Simulation summary

formula, space group, functional, volume [Å³ per atom], observed
NaNbO₃, R3m, PET-OMat-S (machine-learned potential), 13.1, NaNbO3 (Pbcm): volume 11.92 Å³/atom (diffraction)